How well do first-principles methods describe chalconatronite (Na2Cu(CO3)2·3H2O)?

### Volume
| source | value | notes |
|---|---|---|
| r2SCAN+rVV10 | 9.79 Å³/atom | calculated |
| r2SCAN+U+rVV10 | 9.78 Å³/atom | calculated |
| lab | 10.18 Å³/atom | 293 K, diffraction |
| lab | 10.16 Å³/atom | diffraction |

### Density
| source | value | notes |
|---|---|---|
| r2SCAN+U+rVV10 | 2.41 g/cm³ | calculated |
| r2SCAN+rVV10 | 2.41 g/cm³ | calculated |
| lab | 2.27 g/cm³ | chalconatronite |
| lab | 2.31 g/cm³ | chalconatronite, calculated from X-ray cell |
| lab | 2.314 g/cm³ | single crystal |